{"formula": "SnRuTe", "sg": "P2₁/c, #14", "xc": "DFT-HSE06", "calculated smallest valence-to-conduction band separation at the same k-point [eV]": 0.73, "calculated band gap including spin-orbit coupling [eV]": 0.64, "calculated minimum direct band gap with spin-orbit coupling [eV]": 0.75}
{"formula": "Th(NO₃)₂(OH)₂·2H₂O", "sg": "C2/c, #15", "xc": "DFT-HSE06", "calculated smallest valence-to-conduction band separation at the same k-point [eV]": 5.57, "calculated band gap including spin-orbit coupling [eV]": 5.52, "calculated minimum direct band gap with spin-orbit coupling [eV]": 5.56}
{"formula": "Sr₂FeSbO₆", "sg": "P2₁/c, #14", "xc": "DFT-HSE06", "calculated smallest valence-to-conduction band separation at the same k-point [eV]": 3.48, "calculated band gap including spin-orbit coupling [eV]": 3.47}
{"formula": "In₄SnS₈", "sg": "R3m, #160", "xc": "DFT-HSE06", "calculated smallest valence-to-conduction band separation at the same k-point [eV]": 1.29, "calculated band gap including spin-orbit coupling [eV]": 1.25, "calculated minimum direct band gap with spin-orbit coupling [eV]": 1.27, "measured": "In4SnS8 (Fd-3m): band gap = 2.0 eV (approximate); In4SnS8 (cubic, Fd-3m): optical gap = 2.08 eV (powder, 298 K, diffuse reflectance Tauc plot)"}
{"formula": "Na6VF12", "sg": "P-1", "xc": "DFT-r2SCAN", "calculated smallest valence-to-conduction band separation at the same k-point [eV]": 0.98}
{"formula": "MnSO₃·3H₂O", "sg": "P2₁2₁2₁, #19", "xc": "r2SCAN+U+rVV10", "calculated smallest valence-to-conduction band separation at the same k-point [eV]": 4.90}
{"formula": "RbNa₂NbO₄", "sg": "I4̄2m, #121", "xc": "DFT-HSE06", "calculated smallest valence-to-conduction band separation at the same k-point [eV]": 5.86, "calculated band gap including spin-orbit coupling [eV]": 5.74}
{"formula": "C₇H₈N₂O₂", "sg": "Cc, #9", "xc": "r2SCAN+rVV10", "calculated smallest valence-to-conduction band separation at the same k-point [eV]": 2.04, "measured": "optical gap = 2.49 eV (powder, diffuse reflectance)"}